DFT results

GGA-PBE gives InPO₃ (R32) an electron effective mass of 1.38 mₑ.

Experiment gives LiH (Fm-3m) a shear modulus of 35 GPa (polycrystal, 298 K, 7Li isotope, ultrasound), a Young's modulus of 77.6 GPa (polycrystal, 298 K, 7Li isotope, ultrasound) and a Poisson's ratio of 0.08 (polycrystal, 298 K, 7Li isotope, ultrasound). GGA-PBE gives LiH (P63/mmc) a G_VRH of 21.00 GPa, a modulus of elasticity (Hill average) of 51.03 GPa and a Poisson's ratio (Hill) of 0.215.

CHGNet 0.3.0 (machine-learned potential) predicts that C₂Si (P3m1) has a lowest zone-center optical phonon frequency (negative if imaginary) of 181.8 cm-1.

RPBE predicts that zinc-blende ZnSe (+2% isotropic strain within the (001) plane) has a strain energy per atom of 3.776 meV atom⁻¹ and a mean in-plane stress σ∥ (positive = tensile) of 1.161 GPa.

revTPSS predicts that SnHfPb₂O₆ (P4mm) (P4mm site ordering, fraction of unlike pairs = 67%) (remark: doubtful: it includes the strain energy of another functional's geometry) has a ΔE vs. I4mm order of 5.849 meV atom⁻¹.

SCAN predicts that WC-type NbN (P-6m2) (+0.75% biaxial strain in the (0001) plane) has an electronic density of states near the Fermi level (within about 0.2 eV) of 0.095 states/eV per atom, a strain energy per atom of 2.619 meV atom⁻¹ and a mean in-plane stress σ∥ (positive = tensile) of 5.662 GPa.

r²SCAN predicts that a sheet of HfSSe has an ionisation energy of 6.2 eV.

As measured, LaH2 (Fm-3m) has a plasma energy of 3.88 eV (film, ellipsometry). GGA-PBEsol gives fluorite-type LaH₂ (Fm-3m) a single-crystal elastic constant C44 of 47.78 GPa, an unscreened plasma energy averaged over polarisation directions of 3.950 eV, a directionally averaged resistivity–mean free path product of 16.83 10⁻¹⁶ Ω m², a Poisson's ratio (Hill) of 0.289, a longitudinal acoustic velocity (polycrystalline average) of 4.552 km/s and a polycrystalline transverse sound velocity of 2.481 km/s.

B3LYP predicts that NbVAg₂O₆ (Fm-3m) has a computed smallest valence-to-conduction band gap at the same k-point of 1.816 eV.

Experimentally, ZrC (fcc, Fm-3m) has a formation enthalpy of -184.6 kJ/mol (298 K). GGA-PBE gives ZrC (P6₃mc) (initialized in form 2 of P63mc) (remark: doubtful: it includes the strain energy of another functional's geometry) an E_f of -0.4 eV atom⁻¹.

r²SCAN gives Al₂LuYO₆ (P-3m1) (+1% isotropic strain within the (10-10) plane) a harmonic mean of the directional hole effective masses of 1.284 mₑ, a strain energy per atom of 1.971 meV atom⁻¹ and a mean in-plane stress σ∥ (positive = tensile) of 2.989 GPa.

PET-OMat-S (machine-learned potential) predicts that VNbAsP (Imm2) has a lowest zone-center optical phonon frequency (negative if imaginary) of 175.0 cm-1.